1. Ag, (0001) slab, thickness ~7 Å, Au replacing the outermost Ag atoms: PBE+D4 density of states within about 0.2 eV of the Fermi level 0.304 states/eV per atom
2. CdZnSe2 [R3m], (11-20) surface, 8.3 Å film: PBEsol+D3(BJ) surface energy 0.63 J/m2
3. fcc Cu, (001) slab, 9.1 Å thick film: PBEsol+D3(BJ) (remark: doubtful: it includes the strain energy of another functional's geometry) surface energy 2.92 J/m2; vs measured: Cu (Fm-3m): mean surface energy 1.78 J/m²
4. In2 P1 Sb1 [R3m, #160], (11-20) slab, 4.4 Å thick film: PBEsol surface energy 0.43 J/m2
5. rorisite (CaFCl) [P4/nmm]: PET-MAD-S 1.6 (machine-learned potential) bulk modulus 51 GPa
6. Co1 Ti1 [Pm-3m, #221], (110) slab, 16.6 Å thick film: PBEsol (remark: doubtful) density of states within about 0.2 eV of the Fermi level 0.950 states/eV per atom
7. Hf4 S12 Sn1 Ti1 [P-1, #2]: r2SCAN+D3(BJ) mean electron effective mass 0.70 m_e
8. K2 Mn1 O7 V2 [P-421m, #113], neutral missing potassium atom, calculated in a cell of 24 atoms: PBEsol net spin moment of the cell 8.998 μB, largest spin moment on one atom 4.106 μB
9. Al1 Ga2 Sb3 [Imm2, #44], (100) slab, 4.3 Å thick film: PBEsol mean distance to the nearest neighbour 2.609 Å, distance between the film's outermost nuclei 2.785 Å, shortest distance between two atoms 2.601 Å
10. Al1 Cl3 [C2/m, #12], 2D slab, 1-layer: HSE06@PBE calculated band gap 7.10 eV
11. Ni5 Pt1 [Pmmm, #47], (110) slab, 6.3 Å thick film: PBE net magnetic moment 0.68 μB/atom
12. In1 Se1 [R3m, #160], 2D slab, 2-layer-thick film: HSE06@PBE calculated band gap 1.68 eV; vs measured: In1 Se1 (rhombohedral gamma, R3m): band gap 1.34 eV (few layers, 12 nm, photoluminescence)
13. 4H-CdI2, 2D slab, 3-layer-thick film: HSE06@PBE ionization energy 6.82 eV
14. β-CsCrCl3, (100) slab, 6.2 Å thick film: PBEsol+U (remark: not the ground state) largest spin moment on one atom 3.755 μB
15. GaAlAs2 [P3m1], (11-20) surface, 16.0 Å film: LDA ionization energy 5.29 eV
16. Al1 Cu2 In1 Se4 [I-4, #82]: PBE bulk modulus 58 GPa
17. N3 Ti2 Zr1 [P-3m1, #164], hafnium dopant on a zirconium site, sublattice concentration 1/4: PBEsol density of states within about 0.4 eV of the Fermi level 0.368 states/eV per atom
18. Ga2PAs [P3m1], (11-20) surface, 7.8 Å film: HSE06@PBE ionization energy 5.72 eV
19. Se1 Te3 W2 [C2/m, #12], 2D slab, 2-layer-thick film: GLLB-SC mean electron effective mass 0.54 m_e
20. Br3 Cl3 Cr2 [R3, #146], 2D slab, 1-layer: LDA (remark: doubtful: it includes the strain energy of another functional's geometry) formation energy -1.15 eV/atom
21. rock-salt NaCl [Fm-3m], (110) surface, 12.1 Å film: PBE mean distance to the nearest neighbour 2.765 Å, distance between the film's outermost nuclei 10.10 Å, shortest distance between two atoms 2.712 Å
22. B1 Ga1 Sb2 [R3m, #160], (11-20) slab, 8.1 Å thick film: PBE mean distance to the nearest neighbour 2.374 Å, distance between the film's outermost nuclei 7.275 Å, shortest distance between two atoms 2.260 Å
23. rock-salt ScN [Fm-3m], (001) surface, 4.5 Å film: r2SCAN+D3(BJ) ionization energy 3.44 eV
24. O4 Si1 Sn1 [I41/amd, #141], (110) slab, 4.6 Å thick film: revPBE+D3(BJ) ionization energy 7.90 eV
25. fcc Ni, (111) slab, 6.0 Å thick film: LDA density of states within about 0.2 eV of the Fermi level 1.888 states/eV per atom, spin polarisation near the Fermi level -83.56 %, largest spin moment on one atom 0.744 μB
26. Hg8 S1 Se1 Te6 [Pmm2, #25]: MACE-MPA-0+D3(BJ) (machine-learned potential) formation energy -0.11 eV/atom
27. CsBiF6 [R-3], (11-20) surface, 4.1 Å film: PBE mean distance to the nearest neighbour 2.158 Å, distance between the film's outermost nuclei 2.874 Å, shortest distance between two atoms 2.034 Å
28. AlCu [P-6m2], Ge substituting for Al, 1 in 18: PBE lattice constant a 2.791 Å, lattice constant c 4.101 Å, mean distance from the doped site to its 12 nearest neighbours 2.728 Å, change in volume per atom 0.615 %
29. Ag2 Bi2 Cs3 K1 [Pm, #6]: SevenNet-0 (machine-learned potential) (remark: doubtful: it relaxed to a cell whose proportions differ from the given one's by over 8%) transverse speed of sound in a polycrystal 0.932 km/s, elastic Debye temperature 88.28 K
30. Ge1 Si5 W3 [Cm, #8], indium dopant on a silicon site (site 5 of 5), sublattice concentration 1/15: r²SCAN density of states within about 0.4 eV of the Fermi level 0.168 states/eV per atom
31. Al3 In1 [P63/mmc, #194]: r²SCAN (remark: doubtful: it includes the strain energy of another functional's geometry) formation energy 0.20 eV/atom
32. In2 S1 Se1 [Pmn21, #31], (100) slab, 8.2 Å thick film: PBE ionization energy 5.68 eV